hexagonal La2O2S (P-3m1) | DFT (r2SCAN) | formation energy -3.47 eV per atom; vs experiment: formation enthalpy = -1724 kJ/mol (powder, average of compiled experimental values)
eulytine (Bi4Si3O12) | BEEF-vdW | lattice constant a 10.491 Å; vs experiment: a = 10.3 Å (eulytite, neutron diffraction)
ThMn12-type TiBe12 | r2SCAN+D3 | magnetic moment 0.00 μB per atom
O8 W2 Zr1 (P2_13), using the r²SCAN-relaxed structure | HLE17 | calculated band gap 3.87 eV; vs experiment: band gap = 4.0 eV
rhombohedral As | AM05 | isotropic shear modulus 39.0 GPa | isotropic Young's modulus 93.7 GPa | isotropic Poisson's ratio 0.200 | elastic constant C11 145 GPa | elastic constant C12 42.3 GPa | elastic constant C13 27.2 GPa; vs experiment: Young's modulus = 75.8 GPa, C11 = 123.6 GPa (α-As), C12 = 30.3 GPa (single crystal, ultrasonic pulse echo), C13 = 64.3 GPa (trigonal, single crystal, 298 K)
AlB2-type HfB2 (P6/mmm) | BLYP | formation energy -0.87 eV per atom; vs experiment: formation enthalpy = -336.6 kJ/mol (hexagonal, 298 K)
KLuW2O8 (C2/c) | r2SCAN+D3 (remark: without LO-TO splitting) | highest zone-center phonon 944 cm⁻¹
chalcopyrite CuAlS2 | rev-vdW-DF2 | volume 18.5 Å³ per atom; vs experiment: volume = 18.57 Å³/atom (diffraction)
MgAl2O4 spinel | r2SCAN+rVV10 (remark: without LO-TO splitting) | highest zone-center phonon 773 cm⁻¹; vs experiment: highest zone-centre phonon = 768 cm⁻¹ (cubic spinel, single crystal, confocal Raman)
tellurobismuthite (Bi2Te3), cell and ions relaxed in r2SCAN+rVV10 | QSGW | calculated band gap 0.95 eV; vs experiment: band gap = 0.15 eV (300 K)
Au1 Cl4 Rb1 (C2/c), cell and ions relaxed in r2SCAN+rVV10 | G0W0 from r2SCAN | calculated band gap 4.36 eV; vs experiment: optical gap = 2.37 eV (layered ABX4 type, monoclinic, powder absorption spectroscopy)
rhombohedral perovskite PrAlO3 | rVV10 | volume 11.1 Å³ per atom; vs experiment: volume = 10.78 Å³/atom (diffraction)
CsBa2SnS4Cl (P21/c) | DFT (PBEsol) | volume 30.1 Å³ per atom; vs experiment: volume = 30.44 Å³/atom (153 K, diffraction)
Na3Li(SO4)2·6H2O (R3c) | HSEsol | formation energy -1.50 eV per atom
Tl (P6_3/mmc) | PBE+D3 | longitudinal speed of sound 1.94 km/s | transverse speed of sound 0.816 km/s | Debye temperature 87.3 K; vs experiment: longitudinal speed of sound = 1630 m/s (hcp), transverse speed of sound = 480 m/s, or 0.48 km/s, Debye temperature = 78 K (calorimetric, limit T to 0 K)
NaCl-type LaS | HSE06+D3 | formation energy -2.49 eV per atom; vs experiment: formation enthalpy = -456 kJ/mol (298 K)